PBE0@PBE predicts that ordered Ba0.5Sr0.5F2 (space group P4/mmm) has a computed band gap Eg of 9.47 eV.
PBEsol predicts that A15 V3Pt has a formation enthalpy of -0.45 eV/atom.
Experiment gives BN (F-43m) a volume of 5.91 Å³/atom (diffraction). rSCAN gives wurtzite BN a mean atomic volume of 5.9 Å³ per atom.
Measurements on unstrained TiB2 (P6/mmm) find a volume of 8.55 Å³/atom (diffraction). PBEsol gives AlB2-type TiB2 (space group P6/mmm) ((0001)-plane biaxial strain: +2%) a mean atomic volume of 8.6 Å³ per atom.
PBEsol predicts that ScAlN2 (space group R-3m) (+1.6% biaxial strain in the (0001) plane, other dimensions held) has a me* of 0.36 m_e.
LDA gives AlBN2 (space group R3m) ((0001)-plane biaxial strain: +1.5%) a me* of 0.40 m_e.
PBEsol gives CoAuAl2 (space group Fm-3m) a lowest Γ-point phonon frequency excluding acoustic modes (imaginary reported as negative) of 108.0 1/cm.
PBEsol predicts that ordered Mg0.5Zn0.5Te (space group P-4m2) ((001)-plane biaxial strain: +1%) has an εzz (z normal to the (001) plane) of -1.192 %.
PBEsol predicts that Ga3N2As (space group P3m1) has a bulk resistivity × MFP, c direction of 72.25 10⁻¹⁶ Ω m².
PBE+D3 gives Ge2SiC (space group P-4m2) ([001] axis strained by -3%, remaining dimensions unchanged) a N(E) within ~0.2 eV of EF of 0.042 states/eV per atom, a strain energy of 9.550 meV/atom and a uniaxial stress (+ tensile, − compressive) of -6.196 GPa.
PBEsol predicts that RuNbN2 (space group P-3m1) has a formation enthalpy of -0.18 eV/atom.
PET-MAD-S 1.6 (machine-learned potential) predicts that LaSF (space group P4/nmm) has a lattice thermal conductivity at 300 K, averaged over x, y and z of 4.772 W m-1 K-1, a κL perpendicular to c at 300 K of 5.095 W m-1 K-1, a lattice thermal conductivity parallel to c (300 K) of 4.128 W m-1 K-1 and an average κL at 300 K (isotopically pure) of 4.779 W m-1 K-1.
Experiment gives TiS (R-3m) a volume of 14.86 Å³/atom (diffraction). PW91 predicts that TiS (space group P-6m2) has a mean atomic volume of 15.1 Å³ per atom.
optB88-vdW gives Ta2Mo3 (space group R-3m) a N(E) within ~0.2 eV of EF of 0.511 states/eV per atom.
revTPSS gives Pt6ZnSn (space group Fm-3m) (remark: doubtful: it includes the strain energy of another functional's geometry) a formation enthalpy of -0.41 eV/atom.
PBEsol gives zinc-blende CdS (space group F-43m) (+3% biaxial strain in the (001) plane) a strain energy of 5.946 meV/atom and an average in-plane stress (σxx + σyy)/2 (tensile > 0) of 1.320 GPa.